[optB86b-vdW] TaNbPdTe6 (Cm, no. 8): D(E) averaged from about 0.2 eV below to about 0.2 eV above EF = 0.306 states/eV per atom
[HSE06] LiLa2O3H (Immm, no. 71): cell length a = 3.555 Å, lattice parameter b = 3.758 Å, lattice constant c = 12.85 Å, calculated density = 6.455 g cm⁻³, average nearest-neighbour interatomic distance = 2.112 Å, shortest bond length from H to its first coordination sphere = 1.778 Å; vs measured: a = 3.572, b = 3.764, c = 12.979 Å (on the paper's own axes), density = 6.4 g/cm³ (orthorhombic, approximate value)
[MACE-MPA-0 (machine-learned potential)] Y5Pt4 (C2/m, no. 12): shear modulus (VRH average) = 27.08 GPa, polycrystalline Young's modulus (Hill) = 72.75 GPa, VRH Poisson's ratio = 0.343, longitudinal acoustic velocity (polycrystalline average) = 3.508 km s⁻¹, transverse elastic wave velocity in the polycrystal = 1.714 km s⁻¹, θD from the mean sound velocity = 197.3 K
[PBEsol] Co4NiPt4Cu (Cm): net magnetization = 0.91 Bohr magnetons per atom